{"compound": "CsSiON", "space_group": "Pca21", "method": "hybrid DFT (HSE06)", "calculated least direct gap [eV]": 3.87}
{"compound": "B₅CN", "space_group": "No. 5", "method": "hybrid DFT (HSE06)", "calculated least direct gap [eV]": 2.78}
{"compound": "Al₂CdLi₂Te₅", "space_group": "No. 8", "method": "HSEsol", "calculated least direct gap [eV]": 2.04, "density [g/cm³]": 4.53, "energy above competing phases [meV/atom]": 21}
{"compound": "CuCs₂Sb", "space_group": "No. 67", "method": "HSEsol", "calculated least direct gap [eV]": 1.87, "calculated band gap with spin-orbit coupling [eV]": 1.78, "density [g/cm³]": 4.71, "energy above competing phases [meV/atom]": 41}
{"compound": "Cs3Rb2Br2Cl3", "space_group": "I4/mmm", "method": "hybrid DFT (HSE06)", "calculated least direct gap [eV]": 5.79}
{"compound": "Ta₂EuO₆", "space_group": "No. 62", "method": "DFT (r2SCAN)", "calculated least direct gap [eV]": 0.15}
{"compound": "inverse spinel diiron nickel tetraoxide", "space_group": "No. 74", "method": "hybrid DFT (HSE06)", "calculated least direct gap [eV]": 3.12, "density [g/cm³]": 5.38, "energy above competing phases [meV/atom]": -42, "observed": "NiFe2O4 (trevorite, Fd-3m): density 5.165 g/cm³ (natural mineral, minor Fe, Mg and silica impurity)"}
{"compound": "La₂CBr₂", "space_group": "No. 72", "method": "DFT (PBE)", "calculated least direct gap [eV]": 0.98}
{"compound": "trigonal potassium lithium sulphate", "method": "hybrid DFT (HSE06)", "calculated least direct gap [eV]": 7.27}
{"compound": "Nb₂Tm₄O₁₁", "space_group": "No. 2", "method": "DFT (PBE)", "remark": "4f levels left out", "calculated least direct gap [eV]": 3.06}
{"compound": "Li2MgSnSe4", "space_group": "Pc", "method": "hybrid DFT (HSE06)", "calculated least direct gap [eV]": 2.88, "observed": "Li2MgSnSe4 (orthorhombic diamond-like, Pmn21): band gap 2.62 eV (powder, 300 K, UV-vis-NIR diffuse reflectance)"}
{"compound": "chalcopyrite BeCN₂", "method": "hybrid DFT (HSE06)", "calculated least direct gap [eV]": 5.18}
{"compound": "CuPt-ordered In₀.₅Al₀.₅P", "space_group": "No. 160", "method": "hybrid DFT (HSE06)", "calculated least direct gap [eV]": 2.40, "observed": "In0.5Al0.5P (alloy, F-43m): smallest direct gap 2.69 eV (film, 5 K)"}
{"compound": "calcite calcium carbonate", "method": "hybrid DFT (HSE06)", "calculated least direct gap [eV]": 7.36, "density [g/cm³]": 2.68, "observed": "density 2.71 g/cm³ (trigonal (marble))"}
{"compound": "Be₂RbF₅", "space_group": "No. 150", "method": "r2SCAN+rVV10", "calculated least direct gap [eV]": 8.00}
{"compound": "Rb₃Ta₃O₁₂B₂", "space_group": "No. 189", "method": "DFT (PBE)", "calculated least direct gap [eV]": 2.77}
{"compound": "Y₃LaO₆", "space_group": "No. 146", "method": "hybrid DFT (HSE06)", "calculated least direct gap [eV]": 5.99}
{"compound": "HgMgSiS₄", "space_group": "No. 82", "method": "hybrid DFT (HSE06)", "calculated least direct gap [eV]": 3.66}
{"compound": "Tl₂IrLiH₆", "space_group": "No. 164", "method": "hybrid DFT (HSE06)", "calculated least direct gap [eV]": 3.19}
{"compound": "CsSc(SO4)2", "space_group": "P-3m1", "method": "DFT (r2SCAN)", "calculated least direct gap [eV]": 4.78}
{"compound": "lutetium orthotantalate", "space_group": "No. 141", "method": "hybrid DFT (HSE06)", "calculated least direct gap [eV]": 5.91}
{"compound": "BaGa2GeSe6", "space_group": "P3", "system": "no spin", "method": "HSEsol", "calculated least direct gap [eV]": 2.34, "density [g/cm³]": 5.23, "observed": "BaGa2GeSe6 (R3): band gap 2.81 eV; BaGa2GeSe6 (trigonal, R3): density 5.201 g/cm³ (X-ray density)"}
{"compound": "BiBr", "space_group": "C2/m", "method": "r2SCAN+rVV10", "calculated least direct gap [eV]": 0.97}
{"compound": "IrSn₂KS₆", "space_group": "No. 193", "system": "treated as non-magnetic", "method": "DFT (PBE)", "calculated least direct gap [eV]": 1.79}